Computed values

Crystal, Space group, Case, Theory, Remark, Static permittivity, measured
ordered Hf0.5Zr0.5O2, "P-4m2, #115", -, PBEsol, -, 55.3, "Hf0.5Zr0.5O2 (ferroelectric orthorhombic, Pca21): static permittivity = 40 (film, 10 nm, C-V measurement)"
anatase TiO2, I41/amd, "+2% biaxial strain in the (001) plane, other dimensions held", PBEsol+D3(BJ), -, 92.4, "unstrained TiO2 (anatase, I41/amd): static permittivity = 31 (average over directions)"
AlB2InN4, "R3m, #160", -, PBEsol, doubtful, 15.4, -
Na2Te, Fm-3m, -, PBE, -, 8.0, -
ordered Ga0.5Al1.5O3, "R-3, #148", -, PBEsol, -, 10.0, -
ZnO, F-43m, -, PBEsol, doubtful, 11.3, ZnO (P63mc): static permittivity = 8.75
Sc2InGaO6, R3, +3% uniaxial strain along [1-100], r2SCAN, -, 17.2, -
antifluorite Li2S, -, -1% (001) biaxial strain, AM05, -, 7.4, -
PbSi9, "I-4, #82", -, PBE, doubtful, 16.0, -
rutile-type O2Zr, -, -, PBEsol, -, 35.5, O2Zr (phase not stated): static permittivity = 24
B2 ClRb, -, +2.4% (110) biaxial strain, PBEsol, -, 8.8, "unstrained ClRb (B1, Fm-3m): static permittivity = 4.95 (at 0.86 MHz, relative to benzene at 20 C)"
delafossite AgO2Sc, "R-3m, #166", -, PBEsol, -, 13.3, -